| compound | space group | case | experimental value | functional | result |
|---|---|---|---|---|---|
| K2Li2SnTe4 (potassium lithium tin telluride) | Fmm2 | - | - | HSE | theoretical minimum vertical band gap 1.967 eV |
| phenacite-type Ge3N4 | - | biaxially strained by -3% in the (10-10) plane, cell otherwise fixed | - | AM05 | theoretical minimum vertical band gap 2.853 eV |
| cubic BaF2 | Fm-3m | -0.8% biaxial strain in the (110) plane | unstrained BaF2 (Fm-3m): smallest direct gap = 11.0 eV (far-UV reflectance) | r²SCAN | theoretical minimum vertical band gap 7.547 eV |
| H4GeNCl3 | R3 | pressurized to 1 GPa | - | evGW@r²SCAN | theoretical minimum vertical band gap 4.534 eV |
| Cs2Se (cesium selenide) | Fm-3m | - | - | PBEsol+SOC | theoretical minimum vertical band gap 2.206 eV |
| Ge2SeTe | R3m | biaxially strained by +3% in the (0001) plane, cell otherwise fixed | - | TASK | theoretical minimum vertical band gap 1.520 eV |
| Hf2TiRu3Fe3Si3 | Imm2 | - | - | SCAN+rVV10 | theoretical minimum vertical band gap 0.820 eV |
| PbSH2 | Cm | - | - | rVV10 | theoretical minimum vertical band gap 2.174 eV |
| Al5As2Sb3 | Imm2 | - | - | HSE | theoretical minimum vertical band gap 1.576 eV |
| CsLuS2 (cesium lutetium sulfide) | P63/mmc | - | - | DD-RSH-CAM | theoretical minimum vertical band gap 4.544 eV |
| α-Bi2Te3 | - | +3% uniaxial deformation along [11-20] | unstrained Bi2Te3 (R-3m): smallest direct gap = 0.18 eV | r²SCAN+D3(BJ) | theoretical minimum vertical band gap 0.529 eV |
| Rb2PdO2 (rubidium palladium oxide) | Cmc21 | - | - | r²SCAN0 | theoretical minimum vertical band gap 4.181 eV |
| Ba2SnO4 (barium tin oxide) | Fddd | - | - | r²SCANh | theoretical minimum vertical band gap 4.085 eV |
| monoclinic ZnWO4 | - | -1% uniaxial deformation along [010] | - | AM05 | theoretical minimum vertical band gap 2.858 eV |
| Na2CdS2 (sodium cadmium sulfide) | P3m1 | - | - | DD-RSH-CAM | theoretical minimum vertical band gap 2.545 eV |
| MgAl2GeN4 | I-42m | -1.5% (100) biaxial strain | - | HSE | theoretical minimum vertical band gap 4.685 eV |
| Cs2Cu2Cl2IBr | Amm2 | uniaxial ε_[001] = +4.5%, ε⊥ = 0 | - | HSE | theoretical minimum vertical band gap 3.201 eV; strain energy 4.057 meV/atom; tension-positive uniaxial stress 0.784 GPa |
| BaMgZrSe4 (barium magnesium zirconium selenide) | P4/nbm | +2.4% (001) biaxial strain | - | DSH | theoretical minimum vertical band gap 4.291 eV |
| Cd3HgZn2Te6 (cadmium mercury zinc telluride) | P3m1 | - | - | vdW-DF-C09 | theoretical minimum vertical band gap 0.343 eV |
| ScAlN2 (scandium aluminum nitride) | Pmc21 | +1.5% uniaxial deformation along [010] | - | TM | theoretical minimum vertical band gap 2.302 eV |
| AgGaGeSe4 | I-4 | -1.2% uniaxial deformation along [100] | unstrained Ag0.5Ga0.5Ge0.5Se2 (alloy, I-42d): band gap = 2.01 eV (UV-Vis diffuse reflectance) | HSE | theoretical minimum vertical band gap 2.199 eV; strain energy 0.376 meV/atom; tension-positive uniaxial stress -0.391 GPa |
| Li2CdGeBr6 | R3 | fixed Li2CdSnBr6 cell | - | GGA-PBEsol | theoretical minimum vertical band gap 2.600 eV |
| Na2InGaH4 (sodium indium gallium hydride) | Amm2 | - | - | HSE | theoretical minimum vertical band gap 1.618 eV |
| zinc-blende CdTe | - | +0.8% uniaxial deformation along [110] | unstrained CdTe (sphalerite, F-43m): band gap = 1.5 eV (at Γ) | LDA (VWN) | theoretical minimum vertical band gap 0.370 eV |